Calculated properties

Crystal & Space group & System & Functional & Remark & Result & measured \\
\hline
Ag3NbS3Te & R3m & on the lattice of Ag3VS3Te & HSE12s & - & calculated smallest direct gap 2.701 eV & - \\
C$_{4}$H$_{10}$NO$_{5}$Re & #29 & P = 1 GPa & rVV10 & - & calculated smallest direct gap 3.616 eV & - \\
Cs$_{2}$PbTe$_{2}$ & #72 & under biaxial strain of -1.2% in the (001) plane & HSE06 hybrid DFT & - & calculated smallest direct gap 2.125 eV; energy relative to the unstrained cell 1.217 meV/atom; mean in-plane stress, positive in tension -0.315 GPa & - \\
NaNbWO$_{6}$ & #113 & under biaxial strain of -0.5% in the (001) plane & evGW0@r2SCAN & - & calculated smallest direct gap 4.185 eV & - \\
C$_{18}$H$_{4}$F$_{4}$N$_{4}$S$_{4}$ & #2 & P = 3 GPa & r2SCAN+D3(BJ) & - & calculated smallest direct gap 1.416 eV & - \\
ordered In$_{0.5}$Al$_{0.5}$N & #156 & - & SCAN & - & calculated smallest direct gap 1.334 eV & In0.5Al0.5N (alloy, wurtzite, P63mc): optical gap = 2.56 eV (film, sputtered on sapphire, degenerate n-type 10^20-10^21 cm-3, Burstein-Moss shifted) \\
CdHgZn3Se5 & Imm2 & - & mBJ & - & calculated smallest direct gap 1.722 eV & - \\
In$_{2}$Ga$_{5}$P$_{7}$ & #160 & +4.5% axial strain along [0001] at fixed cross-section & GAM & - & calculated smallest direct gap 0.977 eV & - \\
SbOCl & #129 & using the GdOCl cell parameters & HSE06 hybrid DFT & - & calculated smallest direct gap 2.700 eV & - \\
C8H10N2 & P21/c & - & HSE06+D3(BJ) & - & calculated smallest direct gap 7.848 eV; hole mass (harmonic mean over directions) 1.697 m_e & - \\
SrMg$_{2}$Ta$_{2}$O$_{8}$ & #160 & - & r2SCAN-L & - & calculated smallest direct gap 3.668 eV & - \\
Tl2CdSiS4 & I-42m & on the lattice of Tl2CdGeS4 & HSE06 hybrid DFT & - & calculated smallest direct gap 1.797 eV; hole mass (harmonic mean over directions) 0.760 m_e & - \\
B4PAsSb2 & Amm2 & - & vdW-DF2 & - & calculated smallest direct gap 0.976 eV & - \\
TaSb2BiO10 & Cm & at 8 GPa & HSE06@PBE & - & calculated smallest direct gap 2.262 eV & - \\
Sr$_{2}$SO & #51 & - & HSE06 hybrid DFT & - & calculated smallest direct gap 2.350 eV & - \\
Ti2Si5C7 & R3m & -1.5% biaxial strain in the (0001) plane & DFT (PBEsol) & - & calculated smallest direct gap 1.062 eV & - \\
CS$_{2}$ & #64 & P = 2 GPa & HSE12s & - & calculated smallest direct gap 3.555 eV & - \\
Xe & #229 & P = 0.5 GPa & HISS & - & calculated smallest direct gap 7.874 eV; median energy of the optical transitions 11.53 eV & Xe (Fm-3m) at ambient pressure: band gap = 9.28 eV (experimental value quoted from Haensel et al.) \\
CsRb$_{2}$TcO$_{4}$ & #82 & - & r2SCAN meta-GGA & - & calculated smallest direct gap 1.628 eV & - \\
PbAl2O4 & P21/m & - & HSEsol & - & calculated smallest direct gap 3.890 eV & - \\
BeCN$_{2}$ & #122 & (001) in-plane biaxial strain of +1.5%, no out-of-plane cell relaxation & DFT (PBEsol) & - & calculated smallest direct gap 4.359 eV & - \\
Sc$_{2}$SeTe$_{2}$ & #160 & under biaxial strain of +1.2% in the (0001) plane & HSE06 hybrid DFT & - & calculated smallest direct gap 1.936 eV & - \\
Sn$_{2}$OF$_{2}$ & #137 & - & PBE0@PBE & - & calculated smallest direct gap 3.724 eV & - \\
ScInS$_{2}$ & #160 & - & M06-SX & - & calculated smallest direct gap 2.458 eV & - \\
ordered Sn$_{0.3}$Ge$_{0.4}$Si$_{0.3}$ & #44 & under biaxial strain of +1.5% in the (001) plane & HSE06 hybrid DFT & - & calculated smallest direct gap 0.516 eV; energy relative to the unstrained cell 4.979 meV/atom; mean in-plane stress, positive in tension 1.817 GPa & - \\
Al$_{6}$Si$_{5}$ & #167 & +2% axial strain along [0001] at fixed cross-section & HSE06 hybrid DFT & - & calculated smallest direct gap 1.221 eV; hole mass (harmonic mean over directions) 0.348 m_e; energy relative to the unstrained cell 4.203 meV/atom; uniaxial stress, positive in tension 3.515 GPa & - \\
C$_{4}$Cl$_{3}$CoO$_{4}$Si & #146 & +1.5% axial strain along [11-20] at fixed cross-section & vdW-DF-cx & - & calculated smallest direct gap 3.869 eV & - \\
AgIn$_{2}$F$_{7}$ & #166 & -1.5% strain applied along the [0001] axis & HSE06 hybrid DFT & - & calculated smallest direct gap 2.763 eV; energy relative to the unstrained cell 1.295 meV/atom; uniaxial stress, positive in tension -1.704 GPa & - \\
Ba$_{4}$SnGe$_{3}$O$_{12}$ & #1 & under biaxial strain of -2% in the (001) plane & r2SCAN0 & - & calculated smallest direct gap 5.767 eV & - \\
C4HN5 & P21/c & at 4 GPa & DFT-LDA & - & calculated smallest direct gap 3.636 eV & - \\
BaSrAgSb & #216 & - & DFT (PBEsol) & doubtful: the gap is so narrow that the bands may be crossed or inverted & calculated smallest direct gap 0.575 eV & - \\
cubic BaTiO3 & Pm-3m & - & PBEsol0 & - & calculated smallest direct gap 3.947 eV & band gap = 3.41 eV (thermal gap from high-temperature equilibrium conductivity (above 600 C), conductivity minimum vs PO2) \\